First-principles data

Pd₂SmCaAs₂ (space group #164) was studied in WC, where its net moment equals 0.9 μB per atom.
AuRbCs₄O₂Te (space group #123) was studied in HSE06 (remark: doubtful), where its mean electron mass equals 0.56 electron masses.
stannite-type SnHgCu₂Se₄ (+1% equibiaxial strain in (001)) was studied in PBEsol, where its energy relative to the unstrained cell equals 0.826 meV/atom and its mean in-plane stress, positive in tension equals 0.576 GPa.
Within r2SCAN, Ir₂As₃N (space group #4) (lattice parameters set to Ir₂P₃N values) is found to have a mean distance to the nearest neighbour of 2.130 Å.
TiZrRb₄As₄ (space group #23) was studied in HSE06, where its computed smallest direct gap equals 1.041 eV, its shear modulus (Hill average) equals 8.50 GPa, its Young's modulus (Hill average) equals 22.44 GPa, its Poisson's ratio (Hill average) equals 0.321, its longitudinal speed of sound in a polycrystal equals 2.982 km/s and its transverse speed of sound in a polycrystal equals 1.533 km/s.
C12H16CdN2O8 (space group C2/m) was studied in r2SCAN+D3(BJ), where its energy of formation equals -0.6 eV per atom.
D019 Ti3In (space group P63/mmc) was studied in BLYP (remark: doubtful: it includes the strain energy of another functional's geometry), where its energy of formation equals 0.0 eV per atom.
Within LDA, PtIrCa₂O₆ (space group #164) (remark: doubtful: it includes the strain energy of another functional's geometry) is found to have an energy of formation of -1.8 eV per atom.
CuNi2InSb (space group P3m1) was studied in mBEEF, where its density of states within about 0.2 eV of the Fermi level equals 0.341 states/eV per atom.
Within MACE-MPA-0 (machine-learned potential), TiV₂Ag₂Se₆ (space group #162) is found to have a volume of 21 Å³ per atom.
Within MACE-MPA-0 (machine-learned potential), Nb₂O₅ (space group #51) (-2% equibiaxial strain in (001)) is found to have a volume of 13 Å³ per atom. In the lab, unstrained Nb2O5 (C2/c) shows a volume of 11.91 Å³/atom (diffraction).
Ni₆CoZr (space group #123) was studied in r2SCAN, where its net moment equals 0.5 μB per atom.